## ordered Sn0.5Si0.5O2 (space group #14), [100] axis strained uniaxially by +1%
PBEsol results
a-axis length: 5.330 angstrom
unit-cell parameter b: 4.530 angstrom
c: 5.299 angstrom
D_calc: 5.897 g cm⁻³
nearest-neighbor distance averaged over all atoms: 1.824 angstrom
min. Si–1NN distance: 1.748 angstrom

## Na2SeO (space group P31m), on the lattice of Na2SO
HSE06@PBE results
calculated minimum direct band gap: 2.276 eV

## betaII-lithium orthovanadate
MACE-MPA-0 (machine-learned potential) results
mean atomic volume: 11.2 Å^3/atom
experiment: volume = 10.65 Å³/atom (diffraction)

## Hf2ZrNbO8 (space group #25), +2% [100] uniaxial strain, lateral dimensions fixed
r2SCAN results
remark: doubtful
DOS within ~0.4 eV of EF: 0.252 states/eV per atom

## Mn3FeP4 (space group #6), +0.75% isotropic strain within the (010) plane
MACE-MPA-0 (machine-learned potential) results
strain energy: 1.795 meV atom⁻¹
average in-plane stress (tensile positive): 3.377 GPa

## cubic perovskite lead metastannate (space group #221)
PBEsol results
CBM effective mass: 0.24 m_0

## MnP-type PdGe (space group Pnma)
optB88-vdW results
DOS within ~0.2 eV of EF: 0.291 states/eV per atom

## RuCu2Al6 (space group #139), +3% isotropic strain within the (001) plane
PBEsol results
mean atomic volume: 16.6 Å^3/atom

## ferrous chloride (FeCl2) (space group #12)
rev-vdW-DF2 results
remark: not the ground state; doubtful
DOS within ~0.4 eV of EF: 0.933 states/eV per atom

## Na4TeO5 (space group #2)
SevenNet-0 (machine-learned potential) results
mean atomic volume: 12.8 Å^3/atom
experiment: volume = 11.88 Å³/atom (diffraction)

## BiSb3Te6 (space group #160)
PET-OMat-S (machine-learned potential) results
remark: doubtful: it includes the strain energy of another functional's geometry
ΔEf: -0.13 eV per atom

## Cs2Sn2Br3I3 (space group #47), +0.75% isotropic strain within the (001) plane
LDA results
calculated VBM–CBM gap: 0.00 eV
experiment: unstrained Cs2Sn2Br3I3 (alloy, Pm-3m): band gap = 1.56 eV (diffuse reflectance)